## beta-GaN, -1.5% uniaxial deformation along [111]
GGA-PBEsol results
volume per atom: 11 A^3/atom
observed: unstrained GaN (P63mc): volume = 11.52 Å³/atom (diffraction)

## hexagonal Gd2O3, -3.6% equibiaxial strain in (10-10)
PET-OMat-S (machine-learned potential) results
volume per atom: 14 A^3/atom
observed: unstrained Gd2O3 (Ia-3): volume = 15.70 Å³/atom (diffraction)

## VNaOCl4 in #5
HSE06+D3(BJ) results
volume per atom: 21 A^3/atom

## Ga2InN2As in #44
BEEF-vdW results
volume per atom: 17 A^3/atom

## AlB2-type ScB2 in P6/mmm, +0.8% biaxial strain in the (0001) plane
TM results
volume per atom: 10 A^3/atom
observed: unstrained ScB2 (P6/mmm): volume = 10.08 Å³/atom (diffraction)

## AlLiRb2F6 in #225
r²SCAN results
volume per atom: 13 A^3/atom

## B2 PtAl in Pm-3m
rVV10+SOC results
volume per atom: 15 A^3/atom

## rock-salt LaP in Fm-3m
PET-OMAD-S (machine-learned potential) results
volume per atom: 27 A^3/atom
observed: volume = 27.18 Å³/atom (diffraction)

## Pb3S2Se in #15, -0.8% equibiaxial strain in (001)
r2SCAN+rVV10 results
volume per atom: 27 A^3/atom

## ordered Cd0.5Hg0.25Zn0.25Te in #115
r²SCAN results
volume per atom: 34 A^3/atom

## SnLu4C2As in #187
GGA-PBEsol results
volume per atom: 19 A^3/atom

## NiCu2SiO4 in #10, -1.6% uniaxial deformation along [001]
AM05+U results
volume per atom: 10 A^3/atom

## chalcopyrite GaCuTe2
r²SCAN results
volume per atom: 27 A^3/atom

## TaTi3N in #221
N12 results
volume per atom: 14 A^3/atom

## AlW2Ti in Imm2
EAM (force field) results
remark: doubtful: it relaxed to a cell whose proportions differ from the given one's by over 8%
volume per atom: 17 A^3/atom

## AuYSSe in #35
r2SCAN+SOC results
volume per atom: 23 A^3/atom